Q: What does SevenNet-0 (machine-learned potential) give for CoPd5 (R32) ((0001) plane strained biaxially by -3%)?
A: The volume is 14.4 Å³ per atom.

Q: What does rev-vdW-DF2 give for VSnTiS6 (Cm)?
A: The volume is 19.7 Å³ per atom.

Task: estimate the PBEsol result for CuCo2IO6 (R3).
Answer: volume 10.5 Å³ per atom

Q: What does MACE-MPA-0 (machine-learned potential) give for ScZr2Au3Al3 (Amm2) ((001) plane strained biaxially by +1%)?
A: The volume is 19.0 Å³ per atom.

Task: estimate the EAM (force field) result for Pt2Ni3 (I4/mmm).
Answer: volume 12.1 Å³ per atom

Q: What does MACE-MPA-0 (machine-learned potential) give for PbGe3SSe3 (Cm) (uniaxial strain ε = -2.25% along [010])?
A: The volume is 24.8 Å³ per atom.

Task: estimate the PBEsol result for magnesium metasilicate post-perovskite ((001) plane strained biaxially by -2%).
Answer: volume 7.9 Å³ per atom
Measurements on unstrained MgSiO3 (Pbca) find a volume of 10.40 Å³/atom (diffraction).

Q: What does rVV10 give for C7H5As (Pc)?
A: The volume is 12.2 Å³ per atom.

Q: What does PET-OMat-S (machine-learned potential) give for Ru4CuPt3Al8 (I4/mmm)?
A: The volume is 13.8 Å³ per atom.

Q: What does SevenNet-l3i5+D3(BJ) (machine-learned potential) give for SeO2Cl2 (Fdd2) (remark: doubtful: it relaxed to a cell whose proportions differ from the given one's by over 8%)?
A: The volume is 22.4 Å³ per atom.

Task: estimate the r2SCAN result for BeCdSnO4 (P-42c).
Answer: volume 13.5 Å³ per atom

Q: What does PET-MAD-S 1.6+D3(BJ) (machine-learned potential) give for C7H7ClO4 (P-1) (P = 0.5 GPa)?
A: The volume is 9.6 Å³ per atom.
As measured, C7H7ClO4 (P-1) at ambient pressure has a volume of 10.36 Å³/atom (120 K, diffraction).